BaHo2CoO5 (Pnma): calculated and measured properties

Volume: calculated: r²SCAN+U 13.59 Å³/atom | measured: 13.75 Å³/atom (diffraction)